InNi₂O₆P [R3] by DFT (PBEsol) => largest single-site spin moment (m_max) 1.394 μ_B, hole effective mass (harmonic mean over directions) 2.909 m_e
cubic Br₃CaCs by DFT (r2SCAN) => volume per atom 37.3 A^3/atom
Mo3WS5Se3 [P3m1] by PBE+D3(BJ) => computed Eg^dir 1.393 eV
AuClInSb [R3m], at 1.5 GPa by SevenNet-l3i5 (machine-learned potential) (remark: doubtful: it relaxed to a cell whose proportions differ from the given one's by over 8%) => volume per atom 26.2 A^3/atom
ordered Ge₀.₅Si₀.₅O₂ [P2₁], +1.5% uniaxial strain along [100], other dimensions held by DFT (r2SCAN) => average nearest-neighbour interatomic distance 1.632 Å, shortest center-to-vertex distance in the Ge coordination polyhedron 1.719 Å, maximum first-shell Ge–neighbour separation r_max 1.738 Å
CoF₆K₂Mn [P4/mmm], +1.6% uniaxial strain along [100] by DFT (PBEsol) (remark: not the ground state) => c-axis length 8.243 Å, mass per unit volume 3.679 g/cm³, average nearest-neighbour interatomic distance 2.193 Å, shortest center-to-vertex distance in the Co coordination polyhedron 2.025 Å, maximum first-shell Co–neighbour separation r_max 2.069 Å, mean transverse strain ε_trans -0.520 %
CrO₄Ta [Cmmm] by DFT (PBE) => net magnetization 0.50 μB per atom
BaF₂HfO₂ [R3m] by SevenNet-0 (machine-learned potential) => formation energy -3.42 eV per atom
TaMoN2 [P-3m1] by DFT (LDA) => mean density of states in a window of roughly ±0.2 eV centred on EF 0.393 states/eV per atom, Fermi velocity averaged over the Fermi surface 6.122 10⁵ m/s
MgOSe [R3], on the lattice of MgTeO by RPBE => computed Eg^dir 1.445 eV
antifluorite Li2Te [Fm-3m], -3% uniaxial strain along [001] by revPBE+D3 => volume per atom 21.7 A^3/atom; vs observed: unstrained Li2Te (Fm-3m): volume 22.93 Å³/atom (diffraction)
ordered GaP₀.₄As₀.₄Sb₀.₂ [I4̄m2] by DFT (PBEsol) => volume per atom 22.7 A^3/atom
BiCdSbSn [Pmm2], -2% biaxial strain in the (100) plane by rev-vdW-DF2 => cell length a 4.576 Å, lattice parameter b 5.450 Å, c-axis length 4.519 Å, mass per unit volume 8.278 g/cm³, average nearest-neighbour interatomic distance 3.052 Å, shortest center-to-vertex distance in the Sn coordination polyhedron 3.019 Å
HfO2 [P42/nmc] by DFT (LDA) => mass per unit volume 11.07 g/cm³, average nearest-neighbour interatomic distance 2.051 Å, cell length a 3.527 Å, c-axis length 5.075 Å, shortest Hf nearest-neighbor distance 2.051 Å; vs observed: HfO2 (phase not stated): density 10.2 g/cm³
hexagonal CrSi₂ by DFT (r2SCAN) => hole effective mass (harmonic mean over directions) 1.150 m_e; vs observed: hole mass 3.2 m_e (C40, density-of-states)
ordered In₀.₆₂₅Ga₀.₃₇₅Te₀.₃₇₅Se₀.₆₂₅ [Cm], -2% uniaxial strain along [010] by PBE+D3(BJ) => E_strained − E_unstrained 2.264 meV atom⁻¹, applied uniaxial stress (σ > 0 for tension) -1.207 GPa
SeSnTeZn [Pm] by DFT (PBEsol) => formation energy -0.30 eV per atom
CoNiSi4 [R-3m] by DFT (PBE) => mean density of states in a window of roughly ±0.4 eV centred on EF 0.227 states/eV per atom
AsBInN [P6̄m2] by PBE+D3(BJ) => lowest optical-branch frequency at the BZ center (negative for an imaginary mode) -109.8 1/cm
PW [P6̄m2] by PET-OMAD-S (machine-learned potential) => volume per atom 14.2 A^3/atom; vs observed: PW (Pnma): volume 14.39 Å³/atom (diffraction)
ordered InAl₀.₅Ga₀.₅Se₃ [P1] by MACE-MPA-0 (machine-learned potential) => formation energy -0.63 eV per atom
Br₂Ni [R3̄m], +0.8% biaxial strain in the (0001) plane by vdW-DF-C09 (remark: doubtful: differences from other cells or methods may come from unequal k-meshes, smearings or other settings; without LO-TO splitting) => highest-frequency Γ mode without LO–TO splitting 201 1/cm
CaO₆SnTi₂ [Pmm2] by MACE-MPA-0 (machine-learned potential) => modulus of rigidity (Hill average) 44.46 GPa, VRH Young's modulus 111.1 GPa, Voigt-Reuss-Hill Poisson ratio ν_VRH 0.250, vL (polycrystal) 5.655 km s⁻¹, S-wave velocity of the polycrystalline material 3.265 km s⁻¹, Debye temperature from elastic constants 448.2 K
pyrochlore-type La₂O₇Zr₂, -0.5% uniaxial strain along [111] by DFT (PBEsol) (remark: doubtful) => hole effective mass (harmonic mean over directions) 0.803 m_e
Fe₃Lu₂O₉Y [Cmc2₁] by PBE+U => formation energy -2.92 eV per atom
ordered Sc₀.₅In₀.₅N [C2/m], +1.6% uniaxial strain along [001] by DFT (PBE) => volume per atom 12.4 A^3/atom
Mo₃Se₈Ta [Imm2], +1% biaxial strain in the (010) plane by PBE+D3(BJ) => E_strained − E_unstrained 2.476 meV atom⁻¹, average in-plane stress (tensile positive) 2.058 GPa
ordered Ta₀.₁₂₅Nb₀.₈₇₅N [P2/m] by DFT (PBEsol) => mean density of states in a window of roughly ±0.4 eV centred on EF 0.430 states/eV per atom
Nb2MoS6, sheet by DFT (PBEsol) => ionization energy 5.98 eV
Cu2GeO2 [C2/c] by DFT (r2SCAN) (remark: doubtful: it includes the strain energy of another functional's geometry) => formation energy -0.73 eV per atom
CaS₂SeZn₂ [Imm2] by DFT (PBEsol) => modulus of rigidity (Hill average) 10.62 GPa, VRH Young's modulus 29.87 GPa, Voigt-Reuss-Hill Poisson ratio ν_VRH 0.406, vL (polycrystal) 4.236 km s⁻¹, S-wave velocity of the polycrystalline material 1.685 km s⁻¹
MgPbSeTe [P3m1] by DFT (LDA) => mass per unit volume 5.479 g/cm³, average nearest-neighbour interatomic distance 2.735 Å, cell length a 4.247 Å, c-axis length 8.499 Å, mean distance between the magnesium site and the 4 closest atoms 2.623 Å